First-principles data

Sb4 V1 W1 (space group Cm); GGA-PBEsol; bulk modulus: 114 GPa
As1 Ca1 Cd1 Na1 (space group F-43m); GGA-PBEsol; bulk modulus: 38 GPa
Ca1 O2 Sr1 (space group I41/amd); optB88-vdW; bulk modulus: 103 GPa
Ac1 Lu1 Na2 Se4 (space group P2/m); SevenNet-0 (machine-learned potential); bulk modulus: 36 GPa
double perovskite Ba2MgWO6 (space group Fm-3m); PET-OMAD-S (machine-learned potential); bulk modulus: 129 GPa [lab value: bulk modulus = 137 GPa (powder, high-pressure equation of state)]
Al1 Ga1 Y6 Zn4 (space group C2/m); SevenNet-0 (machine-learned potential); bulk modulus: 62 GPa
Al3 Ni2 Ru1 (space group P4/mmm); PET-OMAD-S (machine-learned potential); bulk modulus: 170 GPa
Ba3Lu4O9 (space group R32); SevenNet-0 (machine-learned potential); bulk modulus: 108 GPa
spinel MgAl2Se4; MACE-MPA-0 (machine-learned potential); bulk modulus: 65 GPa
Hf3TiCN3 (space group Pmm2); GGA-PBEsol; bulk modulus: 272 GPa
Ag1 Bi1 F4 (space group I41/amd); PET-MAD-S 1.6 (machine-learned potential); bulk modulus: 82 GPa
Mg1 Pb4 Se5 (space group R-3m); GGA-PBEsol; bulk modulus: 56 GPa